Task: estimate the GGA-PBEsol result for GaAlS₂Se in Cm (remark: doubtful: it relaxed to a cell whose proportions differ from the given one's by over 8%).
Answer: theoretical band gap 0.94 eV

Task: estimate the rVV10 result for 1T-HfSe2 in P-3m1 (-1.6% uniaxial strain along [1-100]).
Answer: theoretical band gap 0.33 eV
In the lab, unstrained HfSe2 (CdI2 type, P-3m1) shows a band gap of 1.13 eV (indirect, optical absorption).

Task: estimate the MS-PBEl result for KScF₄ in P4/mmm (lattice parameters set to ScAgF₄ values).
Answer: theoretical band gap 5.70 eV

Q: What does HSE give for GaMn₃Hf₂ in R-3m (+0.5% equibiaxial strain in (0001))?
A: The theoretical band gap is 0.00 eV.

Q: What does HISS give for PbSnSrRb₂Se₄ in Cm?
A: The theoretical band gap is 1.53 eV.

Task: estimate the rev-vdW-DF2 result for AlLiK₂H₆ in Fm-3m (P = 3 GPa).
Answer: theoretical band gap 2.85 eV

Task: estimate the AM05 result for zinc blende ZnS in F-43m.
Answer: theoretical band gap 2.14 eV
In the lab, it shows a band gap of 3.66 eV (β).

Q: What does r²SCAN give for Sn₂Pb₂Se₂TeS in Cm (under uniaxial strain of +1.6% in the [010] direction, other dimensions fixed)?
A: The theoretical band gap is 0.48 eV.

Q: What does LDA (VWN) give for Cu4AgAl5 in P4/mmm?
A: The theoretical band gap is 0.00 eV.

Task: estimate the HSE result for InYSe₂ in R-3m.
Answer: theoretical band gap 0.98 eV

Task: estimate the HSE12s result for GaAg₂BiS₄ in I-4.
Answer: theoretical band gap 2.25 eV

Task: estimate the GGA-PBEsol result for ordered Cd₀.₂₅Zn₀.₇₅Se in P-4m2 ((110) biaxial strain, ε∥ = +1.5%, ε⊥ = 0).
Answer: theoretical band gap 0.81 eV
In experiments on Cd0.25Zn0.75Se (alloy, F-43m), the band gap is 2.46 eV (film, 15 K, photoluminescence).

Q: What does HSE give for Al₂SrTe₂Se₂ in Pnc2?
A: The theoretical band gap is 2.98 eV.

Task: estimate the r²SCAN result for BeMgCd2Te4 in P-42m.
Answer: theoretical band gap 2.01 eV

Q: What does PBEsol0 give for zinc telluride (ZnTe) in P4₂/mnm?
A: The theoretical band gap is 3.01 eV.
Measurements on ZnTe (F-43m) find a band gap of 2.26 eV.

Task: estimate the QSGW result for seifertite (SiO2) in Pbcn.
Answer: theoretical band gap 9.88 eV
As measured, SiO2 (quartz, P3121) has a band gap of 9.0 eV (approximate).

Q: What does HSE give for La3ScS4 in Cmmm (on the lattice of La3YS4)?
A: The theoretical band gap is 0.00 eV.

Task: estimate the AM05 result for pyrite-type PbO2 in Pa-3 (+3% shear strain between [110] and [001]).
Answer: theoretical band gap 0.00 eV
Measurements on unstrained PbO2 (β, P42/mnm) find an optical gap of 1.7 eV.

Task: estimate the GW (G0W0@r²SCAN) result for hafnium disulfide (HfS₂) in R-3m (ε_[0001] = +1%, uniaxial) (remark: doubtful: the step to a band edge, which was taken from another method's bands, may not hold here).
Answer: theoretical band gap 2.23 eV
Experiment gives unstrained HfS2 (1T, CdI2-type, P-3m1) a band gap of 1.99 eV (300 K, optical absorption).

Q: What does TPSSh give for ordered Ga₀.₅Al₀.₅N in R-3m?
A: The theoretical band gap is 3.39 eV.

Q: What does GGA-PBEsol give for GaPdHf in P-6m2?
A: The theoretical band gap is 0.00 eV.

Q: What does HSE give for CoPtHf₄ in P4/mmm?
A: The theoretical band gap is 0.00 eV.

Q: What does LDA give for SiP in R-3m (-2% biaxial strain in the (0001) plane)?
A: The theoretical band gap is 0.38 eV.
In experiments on unstrained SiP (Cmc21), the band gap is 1.71 eV.

Q: What does HSE give for HfTlRbF₆ in P312 (lattice parameters set to CsTlHfF₆ values)?
A: The theoretical band gap is 6.26 eV.